Calculations on cubic indium phosphide [F-43m, no. 216] with GW (G0W0@PBE) yield a calculated E_gap of 1.1 eV. Measurements on it find a band gap of 1.29 eV (zincblende, 300 K).
Calculations on rock-salt barium oxide [Fm-3m, no. 225] with PBE0@PBE yield a calculated E_gap of 4.3 eV. When it is measured, the band gap is 4.0 eV (rocksalt).
Calculations on GeN4SiZn2 [P21, no. 4] with DFT (PBE) yield a calculated E_gap of 2.8 eV.
Calculations on a sheet of TaWTe2S2 with DFT (PBEsol) yield a calculated E_gap of 0.0 eV.
Calculations on the (10-10) surface of ScHf5 [P-62m] (14.3 Å film) with DFT (PBEsol) yield a calculated E_gap of 0.0 eV.
Calculations on a (110)-cut slab of ThSiO4 (thorium silicate) (~13 Å thick) with DFT-LDA yield a calculated E_gap of 4.2 eV.
Calculations on the (001) surface of PtSn4 [Ccce, no. 68] (slab thickness = 9.8 Å) with PW91 yield a calculated E_gap of 0.0 eV. Measurements on bulk PtSn4 (orthorhombic PtSn4 type, Ccce) find a band gap of 0 eV (metallic, no gap).
With DFT (PBEsol), we obtain for the (100) surface of AlIn4P4Sb [I-4, no. 82] (slab thickness = 9.3 Å) a calculated E_gap of 0.9 eV.
Calculations on the (100) surface of rutile-type iridium oxide (slab thickness = 4.5 Å) with DFT-LDA yield a calculated E_gap of 0.0 eV. In experiments on bulk IrO2 (rutile, P42/mnm), the band gap is 0 eV (metallic, no gap).
Calculations on a two-dimensional structure of SSe3SnTi [Pm, no. 6] (2-layer stack) with PBE+D3(BJ) yield a calculated E_gap of 0.0 eV.
Calculations on a two-dimensional structure of ordered PbSe0.25S0.75 with DFT (PBEsol) yield a calculated E_gap of 1.4 eV.
With vdW-DF-C09, we obtain for the (001) surface of ZrTiSi4 [P2/c] (8.5 Å film) a calculated E_gap of 0.0 eV.
Calculations on the (010) surface of Y4InN5 [Immm] (9.7 Å film) with DFT (PBE) yield a calculated E_gap of 0.8 eV.
Calculations on Ga2Pd2Sm [I4/mmm, no. 139] with DFT-LDA yield a calculated E_gap of 0.0 eV.
Calculations on GeN4O2Si2Ti [P1, no. 1] with HSE06 hybrid DFT yield a calculated E_gap of 4.1 eV.
Calculations on a (110) film of PbSe (about 15 Å thick, with Ge for the outermost Pb) with LAK yield a calculated E_gap of 0.2 eV.
With DFT (PBEsol), we obtain for a (111)-cut slab of CaCd3 (~13 Å thick, outermost Ca replaced by Y) a calculated E_gap of 0.0 eV.
Calculations on the (100) surface of NbNiAl2 [I-4m2] (5.7 Å film) with DFT-LDA yield a calculated E_gap of 0.0 eV.
Calculations on a two-dimensional structure of BiSbSe3 [R3m, no. 160] (2-layer stack) with HSE06 hybrid DFT yield a calculated E_gap of 0.7 eV.
With HSEsol, we obtain for anti-CdCl2-type Cs2O [R-3m] a calculated E_gap of 1.9 eV. As measured, Cs2O (R-3m) has a band gap of 2.0 eV.
With HSE06@PBE, we obtain for the (11-20) surface of MgO3Zn2 [P3m1, no. 156] (slab thickness = 9.6 Å) a calculated E_gap of 3.4 eV. In the lab, MgO3Zn2 (alloy, P63mc) shows a band gap of 3.99 eV (film, optical transmission).
With HSE06@PBE, we obtain for Ge2SiN4 [R3m] a calculated E_gap of 3.2 eV.
Calculations on the (010) surface of MoW5 [Cmmm, no. 65] (slab thickness = 4.5 Å) with rSCAN yield a calculated E_gap of 0.0 eV.
With DFT (PBE), we obtain for the (010) surface of AlCuNi [Cm, no. 8] (slab thickness = 4.1 Å) a calculated E_gap of 0.0 eV.